Measurements on unstrained In2S3 (β, I41/amd) find a smallest direct gap of 2.03 eV (300 K, optical). Calculations on corundum-type indium sulphide (+1% (10-10) biaxial strain) with mTASK yield a computed direct band gap of 1.976 eV.

With r2SCAN, we obtain for PdAl in P213 an average volume per atom of 14.4 A^3/atom.

Calculations on L12 Pd3Pt in Pm-3m, No. 221 (-3% (001) biaxial strain) with SCAN yield an average volume per atom of 14.5 A^3/atom.

In experiments on unstrained Ir3Nb (Pm-3m), the volume is 14.72 Å³/atom (diffraction). With r2SCAN, we obtain for Ir3Nb in Pm-3m, No. 221 (+0.75% (001) biaxial strain) an average volume per atom of 15.0 A^3/atom.

With HISS, we obtain for zinc indate in Cmcm, No. 63 a computed direct band gap of 3.636 eV.

Calculations on Ag2BaPt3 in P6/mmm, No. 191 with vdW-DF2 yield a formation energy per atom of -0.57 eV/atom.

Calculations on Al2Cr in P6/mmm, No. 191 with HSE06 yield a computed bandgap of 0.00 eV.

Experiment gives CdO (Fm-3m) a smallest direct gap of 2.26 eV (polycrystal, optical, degenerate n-type, annealed at 900 C, Burstein shifted, photocurrent spectroscopy). Calculations on B1 cadmium monoxide (-1.6% (001) biaxial strain) with HSE06 yield a computed direct band gap of 2.297 eV, a strain energy of 4.570 meV/atom and an average in-plane stress (tensile positive) of -3.653 GPa.

With PET-OMAD-S (machine-learned potential), we obtain for Au5W in Cmmm, No. 65 an average volume per atom of 16.7 A^3/atom.

With r2SCAN, we obtain for Al4As5Ga in I-4m2, No. 119 (remark: without LO-TO splitting) a top zone-centre optical mode of 396 cm-1.

Calculations on AlCuMg in Imma, No. 74 (pressure: 20 GPa) with PBEsol yield an average volume per atom of 13.2 A^3/atom.

Calculations on AgTi2 in I4/mmm, No. 139 ([100] axis strained uniaxially by +1%) with MACE-MPA-0 (machine-learned potential) yield a strain energy of 0.762 meV/atom and an axial stress under uniaxial loading (tensile positive) of 1.408 GPa.

With r2SCAN+rVV10, we obtain for MgZn3SeTe2S in Pm an average volume per atom of 25.4 A^3/atom.

With PBEsol, we obtain for InS2Ta in P-6m2, No. 187 ([0001] axis strained uniaxially by +2.4%) (remark: doubtful) a strain energy of 5.019 meV/atom.

With HSE06, we obtain for SeTa3 in Pm-3n, No. 223 a D(E) averaged from about 0.2 eV below to about 0.2 eV above EF of 0.397 states/eV per atom.

With r2SCAN, we obtain for BaLa2Zn2 in Cmmm, No. 65 (keeping the BaCa2Zn2 lattice) a lowest q = 0 optical phonon frequency ν_opt (minus sign if imaginary) of 15.51 cm-1.